RuCoPdSi6 (P3m1) / DFT-PBEsol / crystal density: 5.616 g/cc / average nearest-neighbor distance: 2.345 Å / lattice parameter a: 3.811 Å / c: 10.22 Å / mean bond length between the Pd site and its 8 nearest neighbours: 2.494 Å
In2PAs (R3m), +2.4% (0001) biaxial strain / DFT-PBE / cell volume per atom: 29.0 A^3/atom
GaAl3O6 (Cm), -2% (100) biaxial strain / DFT-PBE / m_e*: 0.35 m0
GeSiO4 (C2), ε_biax = +4.5% in the (001) plane, all other strains zero / SevenNet-l3i5 (machine-learned potential) / E(ε) − E(0): 15.03 meV/atom / mean in-plane stress (negative in compression): 3.219 GPa
LuVHg (Fmm2), -1% (010) biaxial strain / vdW-DF-cx / maximum site-projected spin moment: 2.686 μB
AlCd2 (I4/mmm), on the lattice of AlAu2 / DFT-r2SCAN / lowest q = 0 optical phonon frequency ν_opt (minus sign if imaginary): 144.7 cm^-1
MgSnO3 (P4mm) / DFT (LDA) / E_f: -2.09 eV per atom
Na3As (P63/mmc) / DFT-PBEsol / lowest q = 0 optical phonon frequency ν_opt (minus sign if imaginary): 60.00 cm^-1
CuIn4 (I4/mmm) / PET-OMAD-S (machine-learned potential) / elastic stiffness constant C11: 64.86 GPa / elastic stiffness constant C12: 38.02 GPa / elastic stiffness constant C13: 41.72 GPa / elastic stiffness constant C33: 55.91 GPa / elastic stiffness constant C44: -9.01 GPa
PbBi2Te4, atomically thin sheet / DFT-r2SCAN / CBM depth below vacuum: 4.23 eV
HfTi3O8 (P-4m2), on the lattice of HfZr3O8 / DFT-r2SCAN / theoretical direct gap E_g,dir: 2.453 eV
LaYLu2O6 (Pm), -1% uniaxial deformation along [100] / DFT-PBE / cell volume per atom: 14.1 A^3/atom
SiGe (Cm), +0.75% shear strain between [001] and [010] / HSE06@PBE / theoretical direct gap E_g,dir: 1.058 eV
Ru2IrNiSi8 (R3m) / SevenNet-l3i5 (machine-learned potential) / elastic stiffness constant C11: 165.0 GPa / elastic stiffness constant C12: 143.2 GPa / elastic stiffness constant C13: 163.1 GPa / elastic stiffness constant C33: 256.8 GPa / elastic stiffness constant C44: 37.35 GPa
Sr2HfPbO6 (Fm-3m), P = 3 GPa / DFT-PBEsol (remark: doubtful) / hole eff. mass (directional harmonic avg.): 1.194 m0
LiHgC12 (P6/mmm) / PET-MAD-S 1.6 (machine-learned potential) / elastic stiffness constant C11: 544.4 GPa / elastic stiffness constant C12: 114.0 GPa / elastic stiffness constant C13: -11.88 GPa / elastic stiffness constant C33: 11.16 GPa / elastic stiffness constant C44: -2.65 GPa
Ta3Ni2Si (Fd-3m), P = 2.5 GPa / DFT-PBEsol / lattice parameter a: 11.03 Å / crystal density: 13.64 g/cc / average nearest-neighbor distance: 2.510 Å / minimum first-shell distance around Ni: 2.382 Å / d_max from Ni to its first coordination shell: 2.711 Å / ΔV/V: -1.096 %
Mo3ReS8 (Pmm2), -3% (010) biaxial strain / GFN1-xTB (tight binding) (remark: doubtful: it relaxed to a cell whose proportions differ from the given one's by over 8%) / cell volume per atom: 16.8 A^3/atom
CuPdCo4Pt2 (P2/m) / MACE-MPA-0 (machine-learned potential) / E_f: 0.04 eV per atom
SrPbSn2O6 (I-42m), -2% uniaxial strain along [001] / MACE-MPA-0 (machine-learned potential) / cell volume per atom: 13.7 A^3/atom
Mn3NiN (Pm-3m), -0.75% uniaxial deformation along [001] / SevenNet-l3i5 (machine-learned potential) / cell volume per atom: 11.3 A^3/atom; vs observed: unstrained Mn3NiN (Pm-3m): volume = 11.74 Å³/atom (diffraction)
Ta3Al (Pm-3n) / PET-OMAD-S (machine-learned potential) / cell volume per atom: 17.1 A^3/atom
NbOCl3 (P42/mnm), at 3 GPa / rSCAN / hole eff. mass (directional harmonic avg.): 1.291 m0
Hg3Bi2S2Cl8 (C2/m) / PBE+D3 (remark: doubtful: it includes the strain energy of another functional's geometry) / E_f: -0.82 eV per atom